{"formula": "C4LuMn4Sc", "sg": "F222", "xc": "HSE06", "density of states within about 0.4 eV of the Fermi energy [states/eV per atom]": 0.303}
{"formula": "Sn4TaTi", "sg": "I4/mcm", "case": "vanadium substituting for Ta, 1 in 4", "xc": "WC", "density of states within about 0.4 eV of the Fermi energy [states/eV per atom]": 0.695}
{"formula": "CuNi4Sn", "sg": "C2/m", "xc": "vdW-DF", "remark": "doubtful: it includes the strain energy of another functional's geometry", "formation energy [eV/atom]": 0.08}
{"formula": "hafnium indium carbide (Hf2InC)", "sg": "R3m", "xc": "r2SCAN+SOC", "density of states within about 0.2 eV of the Fermi energy [states/eV per atom]": 0.230, "mean Fermi speed [10⁵ m/s]": 6.578}
{"formula": "Al2NiPt5", "sg": "I4/mmm", "xc": "PBEsol", "mean atomic volume [Å³ per atom]": 14.0}
{"formula": "PtSSe", "sg": "C2/m", "case": "sheet, 1 layer", "xc": "HSE06+D3", "calculated energy band gap [eV]": 2.17}
{"formula": "AlNiTa4", "sg": "P4/mcc", "case": "Sn substituting for Al, 1 in 4", "xc": "PBEsol", "density of states within about 0.4 eV of the Fermi energy [states/eV per atom]": 0.734}
{"formula": "CuLa2Pd", "sg": "Amm2", "case": "(010) surface plane, 7.9 Å film", "xc": "vdW-DF-cx", "remark": "doubtful: it includes the strain energy of another functional's geometry", "γ_surf [J/m^2]": 1.31}
{"formula": "ordered CdSe0.5Te0.5", "sg": "P4/nmm", "case": "(100) surface plane, 6.2 Å film", "xc": "sX-LDA", "remark": "doubtful: this k-mesh is coarse for a metal", "work function Φ [eV]": 5.04}
{"formula": "S5V3", "sg": "P1", "case": "neutral S vacancy (site 6 of 10), 32-atom cell, V-rich", "xc": "r2SCAN", "remark": "doubtful", "formation energy E_f [eV]": 0.57}
{"formula": "β-polonium", "xc": "PET-MAD-S 1.6 (machine-learned potential)", "mean atomic volume [Å³ per atom]": 36.8, "experiment": "volume 36.61 Å³/atom (diffraction)"}
{"formula": "zinc orthotitanate (Zn2TiO4)", "sg": "Fd-3m", "case": "neutral antisite Ti on the Zn sublattice, 28-atom cell", "xc": "r2SCAN", "average nearest-neighbor outward relaxation at the defect site [Å]": -0.027, "largest atomic shift in the host crystal [Å]": 0.052}
{"formula": "NbNi2", "sg": "P63/mmc", "case": "(10-10) surface plane, 12.3 Å film", "xc": "HSE03", "calculated energy band gap [eV]": 0.00}
{"formula": "HfSiW", "sg": "Pnma", "case": "neutral W vacancy, 24-atom cell", "xc": "rev-vdW-DF2", "density of states within about 0.4 eV of the Fermi energy [states/eV per atom]": 0.379}
{"formula": "YSc2In3N6", "sg": "P4/mmm", "case": "Sr substituting for Y, 1 in 4", "xc": "HSE06", "remark": "doubtful: the moment doesn't fit the electron count, so bands are partly filled on this k-mesh", "calculated widest band gap in the vicinity of the Fermi level [eV]": 1.164, "calculated electronic gap between occupied and empty levels [eV]": 0.000, "net spin magnetic moment per cell [Bohr magnetons]": 0.750, "largest on-site spin moment [Bohr magnetons]": 0.076}
{"formula": "CoFe8", "sg": "I4/mmm", "case": "(110) surface plane, 11.9 Å film", "xc": "PBEsol", "work function Φ [eV]": 4.96}